Compound	Space group	Functional	Atomic volume [Å³ per atom]	lab value
Sc(OH)3	R-3	r2SCAN+rVV10	9	-
K2Cd3As4	Ibam	r2SCAN+rVV10	27	-
NbPtGe	Pnma	PBE	16	-
LaPt2SnSi	P4/nmm	r2SCAN	20	-
HgIF	P4/nmm	r2SCAN+D3	23	-
Sc2IrAuSb2	I-42d	PBE	22	-
NaOH	Pbcm	r2SCAN+D3	9	NaOH (P21/m): volume 10.98 Å³/atom (diffraction)
TaMoN2	Pmmn	r2SCAN	10	-
CsBiIn2O6	P63/m	r2SCAN	20	-
HgBe2CrF6	C2/m	r2SCAN+U	15	-
kagome-staircase Ni3V2O8	-	r2SCAN+U	11	volume 10.74 Å³/atom (diffraction)
KAuBr3	C2/m	r2SCAN	33	-